TbFe4Si2 (Pnnm) (no spin) was studied in r²SCAN, where its volume equals 13.0 Å³ per atom.
Within r²SCAN, Sr3Zn8 (Immm) is found to have a bulk modulus of 45 GPa.
Within r2SCAN+rVV10, InAsF6 (R-3) is found to have an energy of formation of -2.29 eV per atom.
Within r2SCAN+rVV10, CdZn4Se5 (I-4) is found to have a volume of 23.5 Å³ per atom.
Mg3Al2S6 (R3) was studied in r2SCAN+rVV10, where its volume equals 22.7 Å³ per atom.
X1-gadolinium orthosilicate was studied in r²SCAN (remark: without LO-TO splitting), where its top optical phonon equals 1028 cm⁻¹.
BiScS3 (R3c) was studied in strained cells' levels (r2SCAN, without spin-orbit coupling), where its electrons' deformation potential equals 1.4 eV.
Within r²SCAN, BaW2O4(AsO4)2 (P2_1/c) is found to have a density of 5.66 g/cm³, an energy above competing phases of 19 meV/atom and a cohesive energy of 5.48 eV/atom.
Hf2ZrSi2 (Cmmm) (spin-orbit: if heavy) was studied in Eliashberg theory (on r2SCAN's linear response, with PBEsol's spin-orbit correction), where its superconducting temperature by isotropic Eliashberg theory in r2SCAN, with any correction for spin-orbit coupling equals 0.2 K, its superconducting temperature by anisotropic Eliashberg theory in r2SCAN, with any correction for spin-orbit coupling equals 0.3 K, its electron-phonon coupling λ equals 0.37, its logarithmic mean energy of the phonons that couple equals 18.0 meV, its Sommerfeld coefficient γ in r2SCAN, with any correction for spin-orbit coupling equals 11.14 mJ/(mol K²) and its London penetration depth without defects in r2SCAN, with any correction for spin-orbit coupling equals 69 nm.
MgSc2O4 (Fd-3m) was studied in r2SCAN, of the electrons alone, at long wavelengths, where its birefringence equals 0.000 and its refractive index equals 1.927.
Within r²SCAN, CsRb2Au7 (Amm2) is found to have a net moment of 0.00 μB per atom.
Within strained cells' levels (r2SCAN, without spin-orbit coupling), chalcopyrite silver aluminium telluride (temperature: 600, bands: hse06, carriers: electrons, doping: 19) is found to have an electrons' deformation potential of 6.3 eV.
YF3 (Pm-3m) was studied in r²SCAN, where its volume equals 20.6 Å³ per atom. Measurements on YF3 (Pnma) find a volume of 11.96 Å³/atom (diffraction).
zinc gallium sulfide (ZnGa2S4) (I-4) (temperature: 300) was studied in Boltzmann equation in PET-MAD, on a structure that the potential relaxed and DFT didn't, where its share of the lattice thermal conductivity that is tunnelling between modes at 300 K by the Boltzmann equation in a learned potential equals 0.50 %, its share of the heat-carrying phonons' scattering that is by four-phonon collisions at 300 K by the Boltzmann equation in a learned potential equals 7.1 %, its free path beyond which half of the heat is carried at 300 K by the Boltzmann equation in a learned potential equals 158.9 nm, its lattice thermal conductivity along a at 300 K by the Boltzmann equation in a learned potential equals 12.79 W/(m K), its lattice thermal conductivity along b at 300 K by the Boltzmann equation in a learned potential equals 12.79 W/(m K) and its lattice thermal conductivity along c at 300 K by the Boltzmann equation in a learned potential equals 16.90 W/(m K).
Within r2SCAN+rVV10, a TlAgHgSe3(001) slab (Cm) is found to have a surface energy of 0.36 J/m².
CaLaMnTaO6 (Pc) was studied in r²SCAN, where its net moment equals 0.00 μB per atom.
Within r²SCAN, the (110) surface of Zr3Al3N (Fd-3m) is found to have a surface energy of 1.84 J/m².
AcCuOS (P4/nmm) was studied in r²SCAN, where its bulk modulus equals 85 GPa.
Within r2SCAN with the coupling to phonons, La4Zn2O (I4/mmm) is found to have a Sommerfeld coefficient γ in r2SCAN, with any correction for spin-orbit coupling of 8.71 mJ/(mol K²).
Ca(OH)I (P63mc) was studied in HSE06+D3, where its highest vibration at Γ, without the longitudinal shift, in HSE06 equals 3746 cm⁻¹, its share of the strongest infrared line in the strength of all, in HSE06 equals 34 %, its strength of the strongest infrared line in HSE06 equals 527 km/mol per formula unit and its strength per volume of all the infrared lines in HSE06 equals 20.46 km/mol per Å³.
Within r2SCAN+rVV10, SVPO (Ag2VO2(PO4)) (C2/m) is found to have a density of 5.49 g/cm³, an energy above competing phases of -14 meV/atom and a cohesive energy of 5.03 eV/atom.
Hf7TiO16 (P1) was studied in HSE06, where its calculated band gap with spin-orbit coupling equals 4.74 eV.
Ag2InGaS4 (I-4) was studied in HSE06+D3, where its calculated band gap equals 1.93 eV.
Zr4ON3 (Cmmm) was studied in r²SCAN, where its shear modulus equals 131 GPa and its Young's modulus equals 332 GPa.
Within r2SCAN+rVV10, a Sr2AlSbO6(001) slab (I4/m) is found to have a surface energy of 1.61 J/m².
CdGa5O8 (F-43m) was studied in r²SCAN, where its width of the clear window above the lowest plasmon equals 0.00 eV, its width of the hyperbolic range of photon energy equals 0.00 eV, its chroma C* equals 18, its lightness L* equals 21, its redness a* equals 17 and its yellowness b* equals -7.
Within r2SCAN+DMFT at 600 K with a fixed double counting, Mn3Ni5 (Cmmm) is found to have a resistivity's change with a tenth of the assumed scattering rate of 8 %, a paramagnet's power factor at 600 K by DMFT of 3.7 μW/(cm K²) and a paramagnet's electronic thermal conductivity at 600 K by DMFT of 13.9 W/(m K).
Ti2Sn3 (Cmce) was studied in r²SCAN, where its energy of formation equals -0.30 eV per atom.
Ga4SnSb2Se (I-42m) (temperature: 600, bands: hse06, doping: 19) was studied in Boltzmann transport with scattering in proportion to the density of states (r2SCAN's bands fitted to HSE06's, with spin-orbit coupling), where its Seebeck coefficient with 10¹⁹ electrons per cm³ at 600 K, with scattering in proportion to the density of states equals -62 μV/K and its Seebeck coefficient with 10¹⁹ holes per cm³ at 600 K, with scattering in proportion to the density of states equals 230 μV/K.
HfAs (Cmcm) was studied in rev-vdW-DF2, where its density equals 10.95 g/cm³, its energy above competing phases equals 62 meV/atom and its states at Fermi level equals 0.54 per eV per atom.
an α-cadmium(II) sulfate(010) slab was studied in r2SCAN+rVV10, where its surface energy equals 0.60 J/m².
CdAlSbS (R3m) was studied in HSE06, where its calculated band gap equals 1.03 eV.